DFT results

Crystal	Symmetry	Case	experiment	Theory	Remark	Maximum zone-center phonon frequency (no LO-TO splitting) [cm⁻¹]
PtLi2In	P4/mmm	-	-	MACE-MPA-0 (machine-learned potential)	without LO-TO splitting	392
Cs2AcLaS3O	Pm, #6	-	-	MACE-MPA-0+D3(BJ) (machine-learned potential)	without LO-TO splitting	344
LaBiSc2O6	R3, #146	-	-	r²SCAN	without LO-TO splitting	678
PdAuSn4	P4/mmm, #123	-	-	MACE-MPA-0 (machine-learned potential)	without LO-TO splitting	136
LiYS2	I-42d	-	-	PET-OMat-S (machine-learned potential)	without LO-TO splitting	314
SrIn4	I4/mmm	-	-	HSE	without LO-TO splitting	176
2H-tantalum diselenide	P6_3/mmc, #194	+1.12% [1-100]/[0001] shear strain	-	HSE06+D3(BJ)	without LO-TO splitting	285
CuAl	Pm-3m, #221	biaxial ε_∥ = +0.8%, (001) plane	-	HSE	without LO-TO splitting	241
YZrPd2Sb2	P-3m1, #164	-	-	r²SCAN	without LO-TO splitting	181
ZrGeS2Se2	P-3m1, #164	-	-	r2SCAN+rVV10	without LO-TO splitting	349
Z phase (NbCrN)	-	+4.5% [100]/[001] shear strain	-	GGA-PBEsol	without LO-TO splitting	584
thallium hexafluoroantimonate	R-3m, #166	+3% [1-100]/[11-20] shear strain	-	GGA-PBEsol	without LO-TO splitting	606
γ-germanium nitride	-	[001] axis strained uniaxially by -1%	unstrained Ge3N4 (Fd-3m): highest zone-centre phonon 856 cm⁻¹ (powder, Raman spectroscopy)	r²SCAN	without LO-TO splitting	859
Ga5AlP2As4	R3, #146	-	-	GFN1-xTB (tight binding)	without LO-TO splitting	361
MgLuCu3Ag	R3m, #160	-	-	GGA-PBEsol	without LO-TO splitting	280
H2HgF4	C2/m, #12	under 1.5 GPa	-	optB88-vdW	without LO-TO splitting	1909